Computed values

| formula | symmetry | theory | remark | result | expt. |
|---|---|---|---|---|---|
| monoclinic FeNiS4 | #14 | r²SCAN | - | site magnetic moment (max.) 1.23 μ_B; magnetic polarization J 0.00 T; ferromagnetic stabilization energy relative to the lowest competing magnetic order -60 meV per magnetic atom | - |
| monoclinic CaF5V | #15 | r²SCAN | - | site magnetic moment (max.) 1.50 μ_B; magnetic polarization J 0.00 T; ferromagnetic stabilization energy relative to the lowest competing magnetic order -4 meV per magnetic atom | - |
| orthorhombic BiO7Ru2Y | #74 | r²SCAN | - | site magnetic moment (max.) 1.11 μ_B; magnetic polarization J 0.00 T; ferromagnetic stabilization energy relative to the lowest competing magnetic order -81 meV per magnetic atom | - |
| La5Pb2As | Pbam | r2SCAN+rVV10 | - | site magnetic moment (max.) 0.10 μ_B; magnetic polarization J 0.00 T; absolute value of the spin polarization at E_F 0.00 %; ferromagnetic stabilization energy relative to the lowest competing magnetic order -24 meV per magnetic atom | - |
| monoclinic O6ScV2 | #7 | r2SCAN+U | - | site magnetic moment (max.) 0.69 μ_B; magnetic polarization J 0.12 T; ferromagnetic stabilization energy relative to the lowest competing magnetic order 1 meV per magnetic atom | - |
| UCu5Al7 | Imm2 | r²SCAN | - | site magnetic moment (max.) 2.43 μ_B; magnetic polarization J 0.00 T; absolute value of the spin polarization at E_F 0.00 %; ferromagnetic stabilization energy relative to the lowest competing magnetic order -16 meV per magnetic atom | - |
| tetragonal CoInRu6 | #123 | r²SCAN | the magnetic order is undecided | site magnetic moment (max.) 1.69 μ_B; magnetic polarization J 0.24 T; absolute value of the spin polarization at E_F 6 % | - |
| Heusler Au2CeIn | - | r²SCAN | the magnetic order is undecided | site magnetic moment (max.) 0.92 μ_B; magnetic polarization J 0.00 T; absolute value of the spin polarization at E_F 0.00 %; ferromagnetic stabilization energy relative to the lowest competing magnetic order -2 meV per magnetic atom | - |
| orthorhombic C3Ce3Fe | #63 | r²SCAN | - | site magnetic moment (max.) 1.60 μ_B; magnetic polarization J 0.30 T; absolute value of the spin polarization at E_F 21 %; ferromagnetic stabilization energy relative to the lowest competing magnetic order 4 meV per magnetic atom | - |
| Gd2SnSe5 | Pbam | r²SCAN | the magnetic order is undecided | site magnetic moment (max.) 7.01 μ_B; magnetic polarization J 0.00 T; ferromagnetic stabilization energy relative to the lowest competing magnetic order -5 meV per magnetic atom | - |
| trigonal Ca24Co5GaO36 | #147 | r2SCAN+U | the magnetic order is undecided | site magnetic moment (max.) 1.10 μ_B; magnetic polarization J 0.09 T; absolute value of the spin polarization at E_F 94 %; ferromagnetic stabilization energy relative to the lowest competing magnetic order 2 meV per magnetic atom | - |
| Fe2MoO4 | Cm | r²SCAN | - | site magnetic moment (max.) 3.50 μ_B; magnetic polarization J 0.00 T; ferromagnetic stabilization energy relative to the lowest competing magnetic order -86 meV per magnetic atom | Fe2MoO4 (inverse spinel, Fd-3m): saturation moment per atom 0.0257 μB (0 K) |
| tetragonal Ge4La2Mn3Zn | #115 | r²SCAN | - | site magnetic moment (max.) 3.72 μ_B; magnetic polarization J 0.00 T; absolute value of the spin polarization at E_F 0.00 %; ferromagnetic stabilization energy relative to the lowest competing magnetic order -71 meV per magnetic atom | - |
| cubic Ru4SiV3 | #229 | r²SCAN | - | site magnetic moment (max.) 0.95 μ_B; magnetic polarization J 0.28 T; absolute value of the spin polarization at E_F 78 %; ferromagnetic stabilization energy relative to the lowest competing magnetic order 35 meV per magnetic atom | - |
| Ca3Al8MoO16 | P1 | r²SCAN | the magnetic order is undecided | site magnetic moment (max.) 2.10 μ_B; magnetic polarization J 0.16 T; ferromagnetic stabilization energy relative to the lowest competing magnetic order -1 meV per magnetic atom | - |
| orthorhombic CuC3H2O4·H2O | #31 | r2SCAN+U+rVV10 | the magnetic order is undecided | site magnetic moment (max.) 0.72 μ_B; magnetic polarization J 0.09 T; ferromagnetic stabilization energy relative to the lowest competing magnetic order 0.0 meV per magnetic atom | - |
| orthorhombic CCePRu2 | #63 | r2SCAN+rVV10 | the magnetic order is undecided | site magnetic moment (max.) 0.64 μ_B; magnetic polarization J 0.00 T; absolute value of the spin polarization at E_F 0.00 %; ferromagnetic stabilization energy relative to the lowest competing magnetic order -2 meV per magnetic atom | - |
| orthorhombic Cu2NiO6Te | #73 | r2SCAN+U | - | site magnetic moment (max.) 1.69 μ_B; magnetic polarization J 0.00 T; ferromagnetic stabilization energy relative to the lowest competing magnetic order -9 meV per magnetic atom | - |
| Lu2Mn3Sb3O14 | C2/m | r2SCAN+U | the magnetic order is undecided | site magnetic moment (max.) 4.32 μ_B; magnetic polarization J 0.18 T; ferromagnetic stabilization energy relative to the lowest competing magnetic order -1 meV per magnetic atom | - |
| tetragonal Mn4NbTi5 | #123 | r²SCAN | the magnetic order is undecided | site magnetic moment (max.) 2.20 μ_B; magnetic polarization J 0.00 T; absolute value of the spin polarization at E_F 0.00 % | - |
| monoclinic Cr7Mg16N24Se | #6 | r²SCAN | the magnetic order is undecided | site magnetic moment (max.) 1.15 μ_B; magnetic polarization J 0.16 T | - |
| monoclinic AuLa18Mn8Sb36 | #5 | r²SCAN | the magnetic order is undecided | site magnetic moment (max.) 4.08 μ_B; magnetic polarization J 0.22 T; absolute value of the spin polarization at E_F 53 %; ferromagnetic stabilization energy relative to the lowest competing magnetic order 2 meV per magnetic atom | - |
| Lu16Cu15VO48 | P1 | r2SCAN+U | the magnetic order is undecided | site magnetic moment (max.) 0.61 μ_B; magnetic polarization J 0.00 T; absolute value of the spin polarization at E_F 90 %; ferromagnetic stabilization energy relative to the lowest competing magnetic order -5 meV per magnetic atom | - |
| tetragonal Br6Cu2Tl3 | #139 | r²SCAN | - | site magnetic moment (max.) 0.09 μ_B; magnetic polarization J 0.01 T; absolute value of the spin polarization at E_F 9 % | - |
| ZnVB4C16N16 | P-3m1 | r2SCAN+rVV10 | - | site magnetic moment (max.) 1.89 μ_B; magnetic polarization J 0.00 T; ferromagnetic stabilization energy relative to the lowest competing magnetic order -7 meV per magnetic atom | - |
| orthorhombic NbTa4V3 | #47 | r²SCAN | - | site magnetic moment (max.) 1.45 μ_B; magnetic polarization J 0.00 T; absolute value of the spin polarization at E_F 0.00 % | - |
| orthorhombic Ce2Ge3Rh | #25 | r²SCAN | - | site magnetic moment (max.) 0.90 μ_B; magnetic polarization J 0.08 T; absolute value of the spin polarization at E_F 19 %; ferromagnetic stabilization energy relative to the lowest competing magnetic order -24 meV per magnetic atom | - |
| orthorhombic AsLiO5V | #62 | r2SCAN+U | - | site magnetic moment (max.) 0.72 μ_B; magnetic polarization J 0.00 T; ferromagnetic stabilization energy relative to the lowest competing magnetic order -2 meV per magnetic atom | - |
| orthorhombic Ba2O3Ru | #71 | r²SCAN | - | site magnetic moment (max.) 0.98 μ_B; magnetic polarization J 0.00 T; ferromagnetic stabilization energy relative to the lowest competing magnetic order -24 meV per magnetic atom | - |
| cubic FeIrMn2 | #216 | r²SCAN | - | site magnetic moment (max.) 3.75 μ_B; magnetic polarization J 0.64 T; absolute value of the spin polarization at E_F 62 %; ferromagnetic stabilization energy relative to the lowest competing magnetic order -170 meV per magnetic atom | - |
| Mn4Ta2O9 | P-3c1 | r2SCAN+U | - | site magnetic moment (max.) 4.22 μ_B; magnetic polarization J 0.00 T; ferromagnetic stabilization energy relative to the lowest competing magnetic order -40 meV per magnetic atom | ordered moment 4.8 μB (trigonal corundum-derived, for Mn, 1 K, powder neutron diffraction) |
| orthorhombic Co2GeMn2Si | #26 | r²SCAN | - | site magnetic moment (max.) 3.50 μ_B; magnetic polarization J 1.24 T; absolute value of the spin polarization at E_F 70 %; ferromagnetic stabilization energy relative to the lowest competing magnetic order 24 meV per magnetic atom | - |